TaNb3Zn4 [I4mm] was studied in DFT-r2SCAN, where its volume equals 17 Å³ per atom. MnCoPt₄Ni₈ [P-1] was studied in DFT-PBEsol, where its volume equals 12 Å³ per atom. Within MACE-MPA-0 (machine-learned potential), CrRu₃ [P6₃/mmc] is found to have a volume of 14 Å³ per atom. Within PET-MAD-S 1.6 (machine-learned potential), La₃PdPt₃Ga₄ [Imm2] is found to have a volume of 21 Å³ per atom. Sr6S5Se [C2/m] was studied in r2SCAN+rVV10, where its volume equals 28 Å³ per atom. Within PET-OMat-S (machine-learned potential), WSiGe [Cmmm] is found to have a volume of 15 Å³ per atom. YRh₂As₂ [P4/nmm] was studied in DFT-r2SCAN, where its volume equals 18 Å³ per atom. PbTa₂V₂O₁₁ [R-3m] was studied in DFT-PBEsol, where its volume equals 15 Å³ per atom. Within r2SCAN+D3(BJ), PtPdS₄ [C2/m] is found to have a volume of 18 Å³ per atom. SrAl2S4 [Cccm] was studied in vdW-DF2, where its volume equals 25 Å³ per atom. HfMo2O8 [P-3m1] was studied in r2SCAN+rVV10, where its volume equals 15 Å³ per atom. Within DFT-PBEsol, Sr3MgHf2Zr2Sb8 [C2/m] is found to have a volume of 28 Å³ per atom. Measurements on CdO (Fm-3m) find a volume of 12.94 Å³/atom (diffraction). cadmium oxide [Fm-3m] was studied in DFT-PBEsol, where its volume equals 13 Å³ per atom. LaScC [Pmmn] was studied in DFT-PBEsol, where its volume equals 22 Å³ per atom. Mg₃Hf₂ZrNi₃ [Amm2] was studied in DFT-PBEsol, where its volume equals 17 Å³ per atom. Within DFT-PBEsol, Mg₂Hf₂ZnCd₃ [Fmmm] is found to have a volume of 20 Å³ per atom. Within BEEF-vdW, AlGa₃S₄I₄ [Cm] is found to have a volume of 33 Å³ per atom. Within PET-OMat-S (machine-learned potential), FeZn [P4/mmm] is found to have a volume of 13 Å³ per atom. HfTi₄MoSi₄ [P4/m] was studied in DFT-PBEsol, where its volume equals 15 Å³ per atom. Within rev-vdW-DF2, NbSn₂PtTe₄Se₄ [P2/m] is found to have a volume of 27 Å³ per atom. Within SevenNet-l3i5 (machine-learned potential), Co₈Fe₃Ru₃Ni₂ [Fmm2] is found to have a volume of 11 Å³ per atom. Within DFT-r2SCAN, MgCu3O4 [Pm-3m] is found to have a volume of 9 Å³ per atom. Within DFT-r2SCAN, Cd₄ZnHgS₄Se₂ [Cm] is found to have a volume of 25 Å³ per atom. Within EAM (force field), NiAg₂Al₄ [I4mm] is found to have a volume of 16 Å³ per atom.